DFT results

r2SCAN predicts that Li7Al3 (C2/m) has a volume per atom of 16.0 Å^3/atom.

PET-OMat-S (machine-learned potential) gives FeNi₉Zn₂ (P4/mmm, tetragonal) (pressure: 7.5 GPa) a volume per atom of 10.8 Å^3/atom.

PET-OMat-S (machine-learned potential) predicts that Ta₂MoO₈ (Cmm2, orthorhombic) (pressure: 15 GPa) has a volume per atom of 13.2 Å^3/atom.

In the lab, C2H6Cd (P21/c) at ambient pressure shows a volume of 11.16 Å³/atom (150 K, diffraction). r2SCAN+D4+SOC gives C₂H₆Cd (P2₁/c, monoclinic) (pressure: 2 GPa) a volume per atom of 8.8 Å^3/atom.

PET-OMat-S (machine-learned potential) predicts that TaNb₅C₆ (Amm2, orthorhombic) has a volume per atom of 11.7 Å^3/atom.

As measured, Ge3Bi2Te6 (R3m) has a volume of 28.37 Å³/atom (diffraction). optPBE-vdW gives Ge₃Bi₂Te₆ (R3m, rhombohedral) a volume per atom of 32.5 Å^3/atom.

EAM (force field) gives Fe₃Ni₂ (P4/mmm, tetragonal) a volume per atom of 11.4 Å^3/atom.

PET-OMat-S (machine-learned potential) predicts that Ta₂TiSiC₄ (P3m1, trigonal) has a volume per atom of 13.1 Å^3/atom.

HSE06 gives AgCuHgGeS4 (I-4) (-2% uniaxial strain along [100]) a volume per atom of 21.6 Å^3/atom.

r2SCAN predicts that NaBaOH (P4/nmm, tetragonal) has a volume per atom of 17.1 Å^3/atom.

As measured, unstrained C6Al2Cl10N2S4 (P-1) has a volume of 22.63 Å³/atom (293 K, diffraction). r2SCAN+D4 gives C₆Al₂Cl₁₀N₂S₄ (P-1, triclinic) (uniaxial strain ∥ [001]: +1%) a volume per atom of 22.0 Å^3/atom.

r2SCAN+rVV10 gives BaZrN2 (P4/nmm) (+1.5% uniaxial strain along [001]) a volume per atom of 18.2 Å^3/atom.

r2SCAN+rVV10 gives BaCuO₂ (Cmmm, orthorhombic) a volume per atom of 15.0 Å^3/atom.

PBEsol gives Mg₂TiPb (P4/mmm, tetragonal) a volume per atom of 20.2 Å^3/atom.

LDA predicts that Sb₂NaTe₄ (P3m1, trigonal) has a volume per atom of 32.0 Å^3/atom.

rVV10 gives C₁₈H₁₀I₂O₂S₂ (P2₁/c, monoclinic) a volume per atom of 12.5 Å^3/atom.

In experiments on unstrained UAu2 (P-3m1), the volume is 20.30 Å³/atom (diffraction). r2SCAN gives UAu₂ (Cmmm, orthorhombic) (under biaxial strain of +3% in the (001) plane) a volume per atom of 21.5 Å^3/atom.

r2SCAN predicts that Cd₂Sn₃S₃Se₂ (R-3m, rhombohedral) has a volume per atom of 24.0 Å^3/atom.

SevenNet-l3i5 (machine-learned potential) gives Co₆BSnPb (P4₂/mmc, tetragonal) a volume per atom of 12.4 Å^3/atom.

Experimentally, Ba2DySbO6 (Fm-3m) has a volume of 14.98 Å³/atom (diffraction). r2SCAN gives double perovskite Ba₂DySbO₆ a volume per atom of 15.1 Å^3/atom.

r2SCAN gives Ag₂CuAl₄ (R3m, rhombohedral) a volume per atom of 15.6 Å^3/atom.

Measurements on Cd (P63/mmc) at ambient pressure find a volume of 21.59 Å³/atom (diffraction). r2SCAN predicts that hcp Cd (pressure: 4.5 GPa) (remark: doubtful: the k-mesh, or the interpolation on it, may be too coarse) has a volume per atom of 20.1 Å^3/atom.

HSE06 gives ordered Ge₀.₆Sn₀.₄Se₀.₂Te₀.₈ (Imm2, orthorhombic) a volume per atom of 28.7 Å^3/atom.

rVV10 predicts that C4H12P10S8 (P-1) (at 2 GPa) has a volume per atom of 14.8 Å^3/atom.